{"compound": "CdP2", "space_group": "I4122", "method": "B1WC", "computed electronic band gap [eV]": 1.46, "experimental value": "CdP2 (P43212): band gap 2.02 eV (single crystal, 293 K)"}
{"compound": "LuRu₂B₂", "space_group": "I4/mmm, no. 139", "method": "SevenNet-l3i5 (machine-learned potential)", "remark": "doubtful: this method may have relaxed the cell to another structure than the given one", "elastic stiffness constant C44 [GPa]": 94.06}
{"compound": "CoAl₂", "space_group": "Cmcm, no. 63", "method": "HSE06", "lowest optical phonon frequency at Γ (imaginary shown as negative) [cm^-1]": 169.6}
{"compound": "TiSn₂Se₆", "space_group": "C2/m, no. 12", "system": "(001) biaxial strain, ε = -1%", "method": "optB88-vdW", "volume [Å3/atom]": 25.1}
{"compound": "Ga3AlP2Sb2", "space_group": "Cmm2", "system": "+3% uniaxial strain along [001]", "method": "rVV10+SOC", "volume [Å3/atom]": 25.8}
{"compound": "GeSbSe₃", "space_group": "R3̄, no. 148", "system": "with the lattice vectors of SiSbSe₃", "method": "HISS+SOC", "computed smallest direct gap [eV]": 0.480}
{"compound": "Pb₃Se₄", "space_group": "Pbam, no. 55", "method": "PET-MAD-S 1.6 (machine-learned potential)", "lowest optical phonon frequency at Γ (imaginary shown as negative) [cm^-1]": 16.81}
{"compound": "ZnSc4As4S", "space_group": "R3m", "method": "r2SCAN", "volume [Å3/atom]": 26.7}
{"compound": "Al₄SnO₈", "space_group": "C2/m, no. 12", "method": "PBEsol", "static dielectric constant": 8.7}
{"compound": "PtSeS", "space_group": "P3m1, no. 156", "method": "r2SCAN+D3(BJ)", "max. Γ phonon freq. (computed cell) [cm^-1]": 324.7, "ΔE_mix vs. P3̄m1 PtS₂ and P3̄m1 PtSe₂ [meV atom⁻¹]": 11.00}
{"compound": "PdAu₂In", "space_group": "P4/mmm, no. 123", "method": "PBEsol", "elastic stiffness constant C13 [GPa]": 144.8, "elastic stiffness constant C33 [GPa]": 183.1, "elastic stiffness constant C44 [GPa]": 43.59, "polycrystalline Poisson's ratio ν (Hill average)": 0.407, "v_L (polycrystal) [km s⁻¹]": 3.629, "speed of sound (shear waves, polycrystal) [km s⁻¹]": 1.440}
{"compound": "Ca₂CdNi₂", "space_group": "Immm, no. 71", "method": "LDA", "formation energy [eV/atom]": -0.20}